DFT results

LDA gives SrCa2Al (P4mm, no. 99) a volume of 33.4 Å³ per atom.

PBEsol gives Cs2SrSnCl6 (Fm-3m, no. 225) a heat of formation of -1.91 eV/atom.

HSE06 predicts that Cs4AuHCl2 (P2/m, no. 10) (+1.5% uniaxial strain parallel to [010]) has an a-axis lattice constant of 8.608 Å, a unit-cell edge length b of 5.043 Å, a length of lattice vector c of 8.600 Å, a mass per unit volume of 3.781 g/cm³, an average nearest-neighbor distance ⟨dNN⟩ of 3.478 Å and a minimum first-shell distance around Au of 3.578 Å.

HISS predicts that Mn4SSeTe2 (R3m, no. 160) has a net magnetic moment μ of 2.50 μB/atom.

r²SCAN gives Y6BiO12 (R-3, no. 148) (under biaxial strain of -3% in the (11-20) plane) a volume of 13.5 Å³ per atom.

HSE06 predicts that CuHg2AlS4 (I-4, no. 82) has a calculated VBM–CBM gap of 1.40 eV.

PBEsol+D3(BJ) gives InAl2NAs2 (P3m1, no. 156) (under biaxial strain of -1.5% in the (0001) plane) an elastic strain energy of 5.056 meV per atom and a mean in-plane stress σ∥ (positive = tensile) of -2.769 GPa.

TM gives AlB2-type scandium diboride (P6/mmm, no. 191) a volume of 9.9 Å³ per atom. Experiment gives it a volume of 10.08 Å³/atom (diffraction).

PBEsol predicts that SrIrCoSi2 (I-4m2, no. 119) has a volume of 16.7 Å³ per atom.

r²SCAN gives K2SICl3Br2 (Fmm2) a heat of formation of -1.03 eV/atom.

PBEsol gives Zr3Ti3Ge2Si (P-62m, no. 189) a density of states within about 0.2 eV of the Fermi energy of 0.618 states/eV per atom, a GH of 85.12 GPa, a Hill-averaged Young's modulus of 212.9 GPa, an elastic modulus C11 of 257.9 GPa, an elastic modulus C12 of 74.91 GPa and an elastic modulus C13 of 106.0 GPa.

r²SCAN gives W4Ru3 (R3m) (on the lattice of W4Mo3) an average nearest-neighbor distance ⟨dNN⟩ of 2.586 Å and an average Ru-site bond length (8 nearest neighbors) of 2.780 Å.

HSE06 gives Al7As2Sb5 (R3m) (-1% uniaxial strain along [11-20]) a calculated Eg^dir of 1.089 eV, an elastic strain energy of 0.808 meV per atom and a uniaxial stress (+ tensile, − compressive) of -0.947 GPa.

r²SCAN predicts that PdNiGe (P4/nmm, no. 129) (under biaxial strain of +0.75% in the (110) plane) has a lattice strain perpendicular to the (110) planes of -0.632 %.

r²SCAN gives Al5PAsSb3 (Imm2, no. 44) (remark: without LO-TO splitting) a top zone-centre optical mode of 395 cm-1.

r2SCAN+rVV10 predicts that PdPt3S8 (P-3m1) has a calculated VBM–CBM gap of 0.38 eV.

PBEsol predicts that Ti2IrCu5 (C222, no. 21) has a θD from elastic constants of 374.8 K.

r²SCAN gives Sn2TaNbO7 (Cm, no. 8) (+2% uniaxial strain parallel to [001]) a total (electronic + ionic) dielectric constant of 29.4.

HSE06 predicts that PdIn2 (I4/mcm, no. 140) (under biaxial strain of -0.8% in the (100) plane) has a calculated VBM–CBM gap of 0.00 eV.

r²SCAN predicts that BaPdSnSi2 (I4mm, no. 107) (+3% shear deformation between [001] and [110]) has a lowest ω_opt(Γ) (< 0 if imaginary) of 86.64 cm-1.

PBEsol predicts that Ta3NbRh4In2 (Amm2) has a lowest ω_opt(Γ) (< 0 if imaginary) of 69.69 cm-1.

PBEsol gives iridium monoboride (Cmcm, no. 63) a calculated VBM–CBM gap of 0.00 eV.

PBEsol+SOC gives ZnScGaSe2STe (P1, no. 1) (remark: doubtful) a directional harmonic mean hole mass ⟨1/mh*⟩⁻¹ of 1.661 mₑ.

PBEsol gives MoPAs (Cmc21, no. 36) ((001)-plane biaxial strain: -2.25%, cell clamped out of plane) a lowest ω_opt(Γ) (< 0 if imaginary) of 152.0 cm-1.

HSE06 gives wurtzite GaN (P63mc) (+6.75% shear strain between [1-100] and [11-20]) a calculated Eg^dir of 2.973 eV, an elastic strain energy of 18.88 meV per atom and a shear component of the stress tensor of 7.874 GPa. Experimentally, unstrained GaN (P63mc) has a band gap of 3.5 eV (bulk).

AM05 predicts that NaO (P63/mmc) (remark: without LO-TO splitting) has a top zone-centre optical mode of 796 cm-1. In the lab, NaO (P-62m) shows a highest zone-centre phonon of 794 cm⁻¹ (powder, Raman).

r²SCAN gives Cd2AgGaTe4 (I-42m, no. 121) an elastic modulus C13 of 36.81 GPa, an elastic modulus C33 of 54.81 GPa, an elastic modulus C44 of 21.61 GPa, a polycrystalline Poisson's ratio ν (Hill average) of 0.338, a longitudinal sound velocity vl (polycrystalline) of 3.330 km/s and a vt (polycrystal) of 1.648 km/s.

PET-OMat-S (machine-learned potential) gives Ni2SnPb7 (C2, no. 5) a volume of 28.0 Å³ per atom.

SCAN gives HfNbF6 (Fm-3m, no. 225) (remark: doubtful: it includes the strain energy of another functional's geometry) a heat of formation of -3.18 eV/atom.

HSE06 predicts that BeAg2PbTe3Se (P1, no. 1) has a volume of 29.5 Å³ per atom.

HSE06 predicts that Y2AuAg (Fm-3m) has a density of states within about 0.2 eV of the Fermi energy of 0.470 states/eV per atom and a ⟨vF⟩ of 5.664 10⁵ m/s.

PBEsol gives Zn2CdTeO6 (R3) (remark: doubtful) a total (electronic + ionic) dielectric constant of 16.0.